{"compound": "Y2In3AlN6", "space_group": "Amm2, #38", "method": "MS2", "remark": "doubtful: it includes the strain energy of another functional's geometry", "ΔEf [eV per atom]": -0.61}
{"compound": "WMoS4", "space_group": "R3m, #160", "method": "PBE+D3(BJ)", "ΔEf [eV per atom]": -0.98}
{"compound": "rock-salt MgS", "system": "+2% biaxial strain in the (001) plane", "experiment": "unstrained MgS (Fm-3m): refractive index = 2.271 (at 589 nm, 298 K); unstrained MgS (rock-salt, Fm-3m): electronic permittivity = 5.11", "method": "DFT (PBEsol)", "lowest optical phonon frequency at Γ (imaginary shown as negative) [cm⁻¹]": 197.1, "average high-frequency dielectric constant": 5.535, "n_avg (long-wavelength limit, mean over directions)": 2.353, "ne − no": -0.016}
{"compound": "Hf2TiS3Se3", "space_group": "P3m1, #156", "system": "+2.4% biaxial strain in the (0001) plane", "method": "PET-OMAD-S+D3(BJ) (machine-learned potential)", "volume [Å^3/atom]": 20.9}
{"compound": "InAlSb2", "space_group": "P3m1", "method": "r2SCAN+rVV10", "ΔEf [eV per atom]": -0.19}
{"compound": "α-Sr2VO4", "system": "+1.5% biaxial strain in the (110) plane", "method": "DFT (PBEsol)", "electronic DOS in a window of about ±0.2 eV centered on the Fermi energy [states/eV per atom]": 0.322, "spin polarization near EF [%]": 82.68, "largest on-site spin moment [Bohr magnetons]": 0.594, "strain-induced change in total energy [meV/atom]": 4.778, "mean in-plane normal stress in the tension-positive convention [GPa]": 3.987}
{"compound": "TiMo2", "space_group": "Fmmm, #69", "system": "-2% uniaxial strain along [010]", "method": "PET-OMAD-S (machine-learned potential)", "volume [Å^3/atom]": 15.3}
{"compound": "InGaZnO4", "space_group": "R3m, #160", "system": "+2% uniaxial strain along [11-20]", "method": "MACE-MPA-0 (machine-learned potential)", "strain-induced change in total energy [meV/atom]": 2.069, "uniaxial tensile stress (negative in compression) [GPa]": 2.705}
{"compound": "ZrSnS4", "system": "isolated sheet, on the lattice of ZrSnSe4", "method": "DFT (PBE)", "E_vac − E_CBM [eV]": 6.29}
{"compound": "Ca3BiPO7", "space_group": "I4mm, #107", "method": "DFT (PBE)", "ΔEf [eV per atom]": -2.09}
{"compound": "Fe4CoNi", "space_group": "Pm, #6", "method": "EAM (force field)", "volume [Å^3/atom]": 11.5}
{"compound": "MgZnO2", "space_group": "R-3m, #166", "system": "+0.75% biaxial strain in the (0001) plane", "method": "DFT (PBEsol)", "volume [Å^3/atom]": 9.8}
{"compound": "ZrZn2", "space_group": "Fd-3m", "system": "on the lattice of ZrFe2", "method": "DFT (PBE)", "electronic DOS in a window of about ±0.2 eV centered on the Fermi energy [states/eV per atom]": 1.124}
{"compound": "Li2PbSn", "space_group": "P4/mmm, #123", "system": "-3% uniaxial strain along [110]", "method": "vdW-DF-cx", "uniaxial tensile stress (negative in compression) [GPa]": -1.285}
{"compound": "Ti3O", "space_group": "P312, #149", "system": "-1% biaxial strain in the (0001) plane", "experiment": "unstrained Ti3O (P312): a = 5.142, c = 14.308 Å (cell quoted from ICSD entry 36055)", "method": "DFT (PBEsol)", "unit-cell edge length a [angstrom]": 5.046, "c [angstrom]": 14.18, "volumetric mass density [g/cm^3]": 5.086, "average distance from each atom to its closest neighbor [angstrom]": 2.085, "minimum first-shell distance around Ti [angstrom]": 2.083, "distance from titanium to the furthest atom in its first coordination sphere [angstrom]": 2.089}
{"compound": "PtPI", "system": "sheet, +1% biaxial strain in its plane", "method": "DFT (PBE)", "strain-induced change in total energy [meV/atom]": 1.830, "average in-plane stress (tensile positive) [N/m]": 0.740}